First-principles data

DFT-r2SCAN gives LuPb (Pm$\bar{3}$m) a formation energy of -0.34 eV per atom. r²SCAN+U gives RbFe2F7 (P4/mmm) a formation energy of -2.75 eV per atom. DFT-PBE gives Pb2CdF6 (P-3m1) a formation energy of -2.29 eV per atom. DFT-PBE gives CsCaScTe$_3$ (Cmcm) a formation energy of -1.33 eV per atom. DFT-PBEsol gives FLiBe (Fd$\bar{3}$m) a formation energy of -3.08 eV per atom. Experimentally, Li2BeF4 (R-3) has a formation enthalpy of -3.365 eV/atom (298 K, Kubaschewski's thermochemical tables). DFT-r2SCAN predicts that NaCdP (F$\bar{4}$3m) has a formation energy of -0.42 eV per atom. DFT-r2SCAN predicts that CaScBC$_2$ (I4mm) (ISPIN = 1) has a formation energy of -0.38 eV per atom. r²SCAN+U gives LiFe$_2$F$_6$ (P1) a formation energy of -2.71 eV per atom. r²SCAN+D4 gives P4S5 (P21) a formation energy of -0.19 eV per atom. When P4S5 (P21) is measured, the formation enthalpy is -72.8 kcal/mol, or -0.351 eV/atom (298 K). r²SCAN+rVV10 gives RbCuZrSe$_3$ (Cmcm) a formation energy of -1.33 eV per atom. DFT-r2SCAN gives UAu$_2$Si (Cmcm) a formation energy of -0.39 eV per atom. DFT-HSE06 predicts that LiTlSO4 (P63) has a formation energy of -1.65 eV per atom. r²SCAN+rVV10 predicts that RbLuOF$_2$ (P4/mmm) has a formation energy of -3.56 eV per atom. DFT-r2SCAN gives Ni$_4$CdBi (F$\bar{4}$3m) a formation energy of 0.19 eV per atom. DFT-r2SCAN gives Y3NiAl3Ge2 (P-62m) a formation energy of -0.81 eV per atom. DFT-r2SCAN gives NaPdTl (Fmmm) a formation energy of -0.28 eV per atom. r²SCAN+rVV10 gives BaBiO2Cl (Cmmm) a formation energy of -2.26 eV per atom. r²SCAN+U gives VTcF6 (C2/m) a formation energy of -2.54 eV per atom. r²SCAN+U+rVV10 predicts that ferric hydroxide (Pc) has a formation energy of -1.30 eV per atom. Experimentally, Fe(OH)3 (phase not stated) has a formation enthalpy of -823 kJ/mol, or -1.219 eV/atom (298.15 K). DFT-r2SCAN gives In$_2$Ti$_3$TeO$_{12}$ (P2) a formation energy of -2.42 eV per atom. DFT-r2SCAN predicts that Nb$_2$NiOs$_5$ (P4/mmm) has a formation energy of -0.13 eV per atom. DFT-r2SCAN predicts that SrPt2Al3 (P6/mmm) has a formation energy of -0.88 eV per atom. DFT-r2SCAN gives D03 trimanganese silicide a formation energy of -0.20 eV per atom. Measurements on Mn3Si (Fm-3m) find a formation enthalpy of -136.8 kJ/mol, or -0.35451 eV/atom. r²SCAN+rVV10 gives RbCuSc2Se4 (Cmcm) a formation energy of -1.57 eV per atom.